{"formula": "B2 GaCo", "sg": "Pm-3m", "xc": "MS2", "V/N [Å^3/atom]": 11, "experiment": "volume 11.92 Å³/atom (diffraction)"}